{"compound": "wurtzite gallium antimonide", "method": "DFT (PBE)", "density [g/cm³]": 5.300, "mean distance to the nearest neighbour [Å]": 2.688, "lattice constant a [Å]": 4.381, "lattice constant c [Å]": 7.220, "mean distance from the Ga site to its 4 nearest neighbours [Å]": 2.691, "lab value": "GaSb (cubic, F-43m): density 5.61 g/cm³"}
{"compound": "Pb3HfTi2O9", "space_group": "Cmmm", "system": "at 8 GPa", "method": "r2SCAN meta-GGA", "hole mass (harmonic mean over directions) [m_e]": 0.460}
{"compound": "Cu3Co2", "space_group": "R-3m", "system": "(0001)-plane biaxial strain: -1.5%", "method": "DFT-LDA", "density of states within about 0.2 eV of the Fermi level [states/eV per atom]": 0.954, "spin polarisation near the Fermi level [%]": -54.25, "largest spin moment on one atom [μB]": 1.367}
{"compound": "V3Cr3Ga2", "space_group": "Pmm2", "method": "DFT (PBE)", "volume [Å³ per atom]": 12.9}
{"compound": "ordered InSe0.5S0.5", "system": "2D form", "method": "PBE0@PBE", "remark": "doubtful", "ionization energy [eV]": 7.15}
{"compound": "Mn4TaSc", "space_group": "P-6m2", "method": "DFT (PBEsol)", "formation energy [eV per atom]": -0.22}
{"compound": "MoNb2HfN4", "space_group": "P2/m", "method": "DFT (PBE)", "density of states within about 0.2 eV of the Fermi level [states/eV per atom]": 0.268}
{"compound": "BiAgK2I6", "space_group": "Fm-3m", "system": "at a pressure of 2 GPa", "method": "DFT (PBE)", "electron effective mass [electron masses]": 0.20}
{"compound": "Fe2RhCo", "space_group": "Cmmm", "method": "MACE-MPA-0 (machine-learned potential)", "bulk modulus [GPa]": 204}
{"compound": "mercuric bromide", "space_group": "P4_2/nmc", "system": "biaxially strained by -3% in the (001) plane, cell otherwise fixed", "method": "DFT-LDA", "remark": "without LO-TO splitting", "highest zone-center phonon [cm⁻¹]": 185}
{"compound": "CaIrSi3", "space_group": "I4mm", "method": "DFT-LDA", "remark": "doubtful: it includes the strain energy of another functional's geometry", "formation energy [eV per atom]": -0.68}
{"compound": "ordered TiNbSi1.25Ge0.75", "space_group": "Pm", "system": "-0.75% strain applied along the [100] axis", "method": "DFT (PBEsol)", "density of states within about 0.4 eV of the Fermi level [states/eV per atom]": 0.550, "energy relative to the unstrained cell [meV/atom]": 0.198, "uniaxial stress, positive in tension [GPa]": -0.624}
{"compound": "Hg5S2SeTe2", "space_group": "I4mm", "method": "DFT (PBE)", "volume [Å³ per atom]": 25.5}
{"compound": "rock salt thulium nitride", "method": "PET-OMat-S (machine-learned potential)", "bulk modulus [GPa]": 170}
{"compound": "LiCO2", "space_group": "P2_1/c", "method": "DFT-LDA", "electron effective mass [electron masses]": 2.18}
{"compound": "LaB2C2", "space_group": "P4/mbm", "method": "PET-OMat-S (machine-learned potential)", "volume [Å³ per atom]": 11.6, "lab value": "volume 11.55 Å³/atom (diffraction)"}
{"compound": "BiLiBr4", "system": "2D form", "method": "DFT (PBEsol)", "electron affinity [eV]": 4.52}
{"compound": "cadmium antimonide", "space_group": "F-43m", "method": "DFT (PBE)", "density of states within about 0.2 eV of the Fermi level [states/eV per atom]": 0.862, "mean Fermi velocity [10⁵ m/s]": 5.753, "energy relative to the Pbca structure [meV/atom]": 219.8}
{"compound": "B2AlP2As", "space_group": "P3m1", "method": "PET-MAD-S 1.6 (machine-learned potential)", "bulk modulus [GPa]": 111}
{"compound": "Ni3Zr2Hf", "space_group": "Amm2", "method": "DFT (PBE)", "formation energy [eV per atom]": -0.50}
{"compound": "RuO2", "space_group": "I41/amd", "method": "GFN1-xTB (tight binding)", "volume [Å³ per atom]": 12.2, "lab value": "RuO2 (P42/mnm): volume 10.46 Å³/atom (diffraction)"}
{"compound": "ordered AlP0.8Sb0.1As0.1", "space_group": "Pm", "method": "PET-MAD-S 1.6+D3(BJ) (machine-learned potential)", "lowest optical phonon at the zone centre (negative if imaginary) [cm⁻¹]": 53.33}
{"compound": "ordered Al0.75Ga0.25Te", "space_group": "I422", "system": "at a pressure of 3 GPa", "method": "PET-MAD-S 1.6 (machine-learned potential)", "volume [Å³ per atom]": 26.1}
{"compound": "SnTiBa2O6", "space_group": "P4/mmm", "system": "(001)-plane biaxial strain: -1.5%", "method": "rigid-ion Morse (force field)", "energy relative to the unstrained cell [meV/atom]": 5.051, "mean in-plane stress, positive in tension [GPa]": -4.118}